Computed values

According to LDA, tetradymite-type Sb₂SeTe₂ (R3̄m, rhombohedral) has a cell volume per atom of 29.8 Å3/atom. In experiments on Sb2SeTe2 (R-3m), the volume is 30.32 Å³/atom (302 K, diffraction).